Calculated properties

Eu3Bi2Te2S4 in R-3m
functional: r2SCAN+rVV10
atomic volume: 28.3 Å3/atom

FeSbOF5 in Imma
functional: r2SCAN+U
atomic volume: 19.1 Å3/atom

HfSnF6 in Fm-3m
functional: r²SCAN
atomic volume: 21.3 Å3/atom

hulsite (Fe3O2(BO3))
functional: r²SCAN
atomic volume: 9.8 Å3/atom
experimental value: volume 9.95 Å³/atom (diffraction)

CdMnV2O6 in Amm2
functional: r2SCAN+U
atomic volume: 15.5 Å3/atom

Mn2C in Pnnm
functional: r²SCAN
atomic volume: 10.6 Å3/atom

CsKRuO4 in C2
functional: r²SCAN
atomic volume: 20.3 Å3/atom

Li2ZnIn2S5 in P-1
functional: LDA
atomic volume: 17.1 Å3/atom

Bi2O2(TeO3) in Cmc2_1
functional: r2SCAN+D3
atomic volume: 15.9 Å3/atom
experimental value: Bi2O2(TeO3) (Aem2): volume 16.48 Å³/atom (diffraction)

Hf3GeO8 in Pca2_1
functional: HSE06
atomic volume: 10.7 Å3/atom

ZrIn3 in Pm-3m
functional: r²SCAN
atomic volume: 22.4 Å3/atom

Co2Ta4O13 in C2/m
functional: r2SCAN+U
atomic volume: 13.1 Å3/atom

VRuOs in Ama2
functional: r²SCAN
atomic volume: 13.7 Å3/atom

Cs2PuF6 in Fm-3m
functional: r2SCAN+rVV10
atomic volume: 21.6 Å3/atom

RbLiF2 in C2/c
functional: r²SCAN
atomic volume: 15.6 Å3/atom
experimental value: volume 15.92 Å³/atom (diffraction)

magnesium thioaluminate in Pc
functional: r2SCANh
atomic volume: 22.2 Å3/atom
experimental value: MgAl2S4 (Pnma): volume 19.10 Å³/atom (diffraction)